First-principles data

A neutral F interstitial in Nb2AsP (Pc) (32-atom cell, from the pure elements) was studied in HSE06 (remark: doubtful: it includes the strain energy of another functional's geometry), where its formation energy equals -0.84 eV.

The point defect In_Ba⁰ (18-fold site) in Ba₃In₅ (P6₃/mmc) (32-atom cell, Ba-rich) was studied in PBEsol, where its formation energy equals 2.49 eV.

Sn substituting for Al in NiAl2O4 (Fd-3m) (1 in 16) was studied in SCAN+rVV10 (remark: doubtful: the cells may be in different spin or electronic states, so their differences needn't come from the stated change), where its mean density of states in a window of roughly ±0.4 eV centred on EF equals 0.165 states/eV per atom and its max. atomic spin moment ms equals 1.678 μ_B.

The (110) facet of AlPtRuZn (F4̄3m) (17.0 Å film) was studied in r2SCAN, where its surface formation energy equals 2.11 J/m2.

Within r²SCAN+SOC, an ultrathin sheet of S₈SnTaW₂ (Cm) (2 layers) is found to have a computed bandgap of 0.00 eV.

The (110) facet of FeGaMn (I4mm) (9.2 Å film) was studied in HSE06, where its computed bandgap equals 0.00 eV.

Within HISS, the point defect As_P in In₅NP₄ (I4̄) (1 in 16) is found to have a computed largest gap near EF of 1.270 eV and a computed highest occupied to lowest unoccupied eigenvalue gap of 1.270 eV.

AgLiSc₂Se₄ (I4̄) was studied in PBEsol, where its crystal density equals 4.134 g/cc, its mean nearest-neighbour (NN) spacing equals 2.560 Å, its lattice constant a equals 5.933 Å, its lattice parameter c equals 11.88 Å and its average nearest-neighbor distance around Sc (CN = 4) equals 2.555 Å.

Experiment gives CW (P-6m2) a band gap of 0 eV (a metal, no gap). Within PBEsol, hexagonal CW is found to have a computed bandgap of 0.00 eV.

Experimentally, BaSbO2Cl (Cmcm) has a = 5.849, b = 12.793, c = 5.514 Å (crystal structure determination, on the paper's own axes). BaSbO2Cl (Cmcm) was studied in HSE06, where its lattice constant a equals 5.880 Å, its b-axis lattice constant equals 13.02 Å, its lattice parameter c equals 5.524 Å, its crystal density equals 5.130 g/cc, its mean nearest-neighbour (NN) spacing equals 2.425 Å and its separation of the closest pair of atoms equals 2.072 Å.

Within r2SCAN, the (010) facet of AlIn₂P₃ (Cm) (18.3 Å film) is found to have a computed bandgap of 1.42 eV.

Within MACE-MPA-0 (machine-learned potential), Cr₄Ga (I4/m) is found to have a mean atomic volume of 12.4 Å3/atom.